[r2SCAN+rVV10] rhombohedral Bi1 Cs1 S2 in R-3m, #166: density = 5.60 g/cm³, energy above competing phases = -27 meV/atom, cohesive energy = 3.30 eV/atom
[PBE] hexagonal barium fluoride (BaF2) in P6222, #180: volume = 18 Å³/atom; vs experiment: BaF2 (Fm-3m): volume = 19.86 Å³/atom (diffraction)
[r2SCAN+rVV10] monoclinic S4 Ta1 W1 in Pm, #6: density = 7.30 g/cm³, energy above competing phases = 11 meV/atom, cohesive energy = 5.89 eV/atom, states at Fermi level = 0.33 per eV per atom
[r²SCAN] hexagonal Al13 Th7 in P-6, #174: net magnetic moment = 0.0 μB/atom
[r2SCAN+U] PdF2-type NiF2 in Pa-3: theoretical least direct gap = 4.68 eV; vs experiment: NiF2 (P42/mnm): band gap = 9.0 eV
[PBE] Eu2SiO4 in C2/m: density = 6.61 g/cm³, energy above competing phases = -24 meV/atom, cohesive energy = 5.91 eV/atom; vs experiment: Eu2SiO4 (monoclinic, P21/c): density = 6.67 g/cm³ (single crystal, 293 K)
[r²SCAN] NaWSbO6 in P1: volume = 12 Å³/atom
[r2SCAN+rVV10] cubic cesium sodium yttrium chloride (Cs2NaYCl6) in Fm-3m, #225: net magnetic moment = 0.0 μB/atom
[PBEsol+DMFT at 600 K with J = 0.3 eV, paramagnetic] Li2CoO3 in C2/m, j: 0.3, double counting: following, kelvin: 600: paramagnet's gap by DMFT = 0.0 eV, paramagnet's largest lasting local moment along one axis by DMFT = 0.9 μB, largest instantaneous local moment along one axis by DMFT = 1.43 μB
[r2SCAN+U] orthorhombic Co1 Fe1 Ni1 O4 in Imma, #74: states at Fermi level = 0.01 per eV per atom
[r²SCAN] tetragonal Lu1 O4 Pa1 in I41/amd, #141: formation energy = -4.0 eV/atom
[PBE] triclinic Be2 Cu7 Si7 Y4 in P1, #1: formation energy = -0.5 eV/atom
[r²SCAN] monoclinic potassium metavanadate (KVO3) in C2/m, #12, spin-paired calculation: formation energy = -2.5 eV/atom; vs experiment: KVO3 (orthorhombic, Pbcm): formation enthalpy = -1170 kJ/mol
[r2SCAN+U+rVV10] Co(OH)3 in Cm: density = 3.66 g/cm³, energy above competing phases = 13 meV/atom; vs experiment: Co(OH)3 (phase not stated): density = 4.46 g/cm³
[HSE06] AgScP2S6 in P-31c: theoretical least direct gap = 2.98 eV
[r²SCAN] monoclinic C3 La2 W2 in C2/m, #12: net magnetic moment = 0.0 μB/atom
[r²SCAN] tetragonal Cu5 Li1 O8 in I-4m2, #119: density = 5.48 g/cm³, cohesive energy = 3.88 eV/atom, states at Fermi level = 0.203 per eV per atom
[r²SCAN] MnCo2Ga5 in P42/m: net magnetic moment = 0.0 μB/atom
[r²SCAN] Ca2MnCuSi2 in Pccm: density = 3.53 g/cm³, energy above competing phases = 31 meV/atom, cohesive energy = 3.89 eV/atom, states at Fermi level = 0.27 per eV per atom
[HSE06] tetragonal Au1 Sb1 Se4 Tl2 in I-42m, #121: theoretical least direct gap = 0.99 eV
[r²SCAN] tetragonal Ra1 Te2 Zn1 in I-4m2, #119: formation energy = -1.2 eV/atom
[r²SCAN] Sr2MnO3F in P4/nmm: density = 5.14 g/cm³, energy above competing phases = 30 meV/atom, cohesive energy = 5.33 eV/atom
[r2SCAN+rVV10] monoclinic C2 Ho1 Li1 N4 in C2/m, #12: bulk modulus = 65 GPa
[r²SCAN] orthorhombic Ga1 Ni2 Y2 in Immm, #71: formation energy = -0.6 eV/atom